Q: What does optB88-vdW give for MoSSe (space group P63mc)?
A: The volume is 19.6 Å³ per atom.

Q: What does optB88-vdW give for B2 MgLa (space group Pm-3m)?
A: The volume is 30.7 Å³ per atom.
In experiments on it, the volume is 31.05 Å³/atom (diffraction).